Calculated properties

Q: What does r²SCAN+rVV10 give for Sr3MgPt2 [P21/m, no. 11]?
A: The width of the photon-energy range with indefinite permittivity is 0.00 eV, the chroma C* is 19, the CIELAB L* is 80, the colour coordinate a* is -6, the b* is 18 and the lowest principal plasma energy is 2.20 eV.

Q: What does DFT (r2SCAN) give for RaBaPt2 [P-6m2, no. 187]?
A: The r2SCAN logarithmically averaged phonon energy ħω_log is 7.0 meV and the electron–phonon coupling constant times mean square phonon energy in r2SCAN is 7 meV².

Task: estimate the DFT (r2SCAN) result for the (110) surface of ScNiSi2 [Cmcm] (no spin).
Answer: specific surface energy 1.6 J/m^2

Task: estimate the DFT (r2SCAN) result for BaAu3Ga [P4/nmm].
Answer: V/N 24 A^3/atom

Q: What does HSE06+D3 give for ordered SnSe0.5S0.5 [Pmn21, no. 31]?
A: The heat of formation is -0.5 eV atom⁻¹.

Task: estimate the DFT (r2SCAN) result for CaSc2S4 [Pnma, no. 62] (temperature: 300).
Answer: largest eigenvalue of κ_lat (r2SCAN, phonon BTE, T = 300 K) 5.37 W m⁻¹ K⁻¹, Tr(κ_L)/3 of the isotopically pure material at 300 K (BTE, r2SCAN functional) 3.35 W m⁻¹ K⁻¹, 4ph scattering rate Γ_4ph normalised by the total rate for heat-carrying modes at 300 K (BTE with r2SCAN force constants) 13 % and thermal-conductivity-weighted median phonon mean free path at 300 K from r2SCAN BTE calculations 12.6 nm

Task: estimate the r²SCAN+rVV10 result for RbAg3Te2 [C2/m].
Answer: electron effective mass 0.18 m_e

Q: What does DFT (r2SCAN) give for orthorhombic SnWO4?
A: The V/N is 14 A^3/atom.
Experimentally, SnWO4 (Pnna) has a volume of 13.65 Å³/atom (diffraction).

Task: estimate the DFT (r2SCAN) result for Zn2Mo3O8 [P213].
Answer: heat of formation -1.9 eV atom⁻¹

Q: What does DFT-LDA give for Li2MgZrF8 [I-4]?
A: The ρ is 3.95 g/cm^3.

Task: estimate the DFT (r2SCAN) result for Mg3Pd3GeSb2 [P3m1, no. 156].
Answer: lowest principal plasma energy 4.80 eV, solar-weighted absorptance of a planar surface 29 %, localised surface plasmon Q factor (−ε_1/ε_2) for 633 nm light 3.08, reflectance at 633 nm 81 %, visible light transmittance of a film 10 nm thick 81 % and reflectance difference between polarizations at 633 nm 3 points

Task: estimate the DFT (r2SCAN) result for SnP [P-3, no. 147].
Answer: V/N 26 A^3/atom

Task: estimate the r²SCAN+rVV10 result for Sr3Au2Zn2P4 [P-3m1, no. 164].
Answer: ρ 6.30 g/cm^3, formation energy ΔE_cp relative to the most competing phases 22 meV per atom, E_coh 3.75 eV atom⁻¹ and electronic DOS g(E_F) 0.06 per eV per atom

Q: What does r²SCAN+rVV10 give for CsHgCl3 [Pmm2, no. 25]?
A: The net magnetic moment μ is 0.0 μB/atom.

Task: estimate the derived from strained cells' stresses (r²SCAN+rVV10) result for Li2CdGeTe4 [I-42m].
Answer: longitudinal speed of sound 3.1 km s⁻¹

Task: estimate the DFT (PBEsol) result for Zr2Ge2SbTe [P4mm, no. 99].
Answer: electron-phonon resistivity at 300 K 29 μΩ·cm